* szomolnokite (FeSO4·H2O) (space group C2/c): optB88-vdW bulk modulus 54 GPa [experiment: bulk modulus = 45 GPa (high-pressure diffraction)]
* orthoferrite YbFeO3 (space group Pnma): RPBE volume 11.5 Å³ per atom [experiment: volume = 11.01 Å³/atom (diffraction)]
* α-tungsten monoboride (space group I41/amd, No. 141): rVV10 elastic constant C33 551 GPa, elastic constant C44 225 GPa, elastic constant C66 251 GPa
* Cl3 Cs1 In1 (space group I4/m, No. 87): LAK formation energy -1.88 eV per atom
* YAB (yttrium aluminium borate): LAK bulk modulus 205 GPa
* zero-dimensional perovskite tetracesium lead hexabromide (space group R-3c, No. 167): MS2 formation energy -1.66 eV per atom
* Ba2 S4 Zr1 (space group I4/mmm, No. 139): DFT (PBE) formation energy -1.94 eV per atom
* Ta2NiS5 (tantalum nickel sulfide) (space group Cmcm, No. 63): PBE+D3 volume 19.0 Å³ per atom
* SnNb2O6 (space group C2/c): rev-vdW-DF2 lattice constant a 17.196 Å, lattice constant b 4.902 Å, lattice constant c 5.595 Å, cell angle β 91.23 degrees [experiment: SnNb2O6 (C2/c): a = 17.12 Å (film, 20 nm, X-ray diffraction, on the paper's own axes)]
* MnBr2 (space group P-3m1): r2SCAN+U+rVV10 theoretical band gap 3.51 eV [experiment: MnBr2 (P-3m1): band gap = 4.4 eV (film, 1 layer, 1.7 K, scanning tunnelling spectroscopy)]
* hcp hafnium metal: LAK volume 23.4 Å³ per atom [experiment: volume = 22.38 Å³/atom (diffraction)]
* rock-salt NaF (space group Fm-3m), on the r2SCAN structure: DD-r2SCANH theoretical least direct gap 13.16 eV [experiment: band gap = 12.0 eV (NaCl structure, approximate value)]
* Ag1 I3 O9 Pd1 (space group P-1, No. 2), at the r²SCAN equilibrium geometry: HISS theoretical least direct gap 4.33 eV
* B33 HfPt (space group Cmcm): OFR2 lattice constant a 3.376 Å, lattice constant b 10.245 Å, lattice constant c 4.242 Å
* T′-phase neodymium copper oxide, structure from r2SCAN with a Hubbard U correction: HISS (remark: 4f levels left out) theoretical least direct gap 3.77 eV
* In2 Na2 S6 Si1 (space group Cc, No. 9): r2SCAN0 lattice constant a 11.977 Å, lattice constant b 7.884 Å, lattice constant c 12.271 Å, cell angle β 108.23 degrees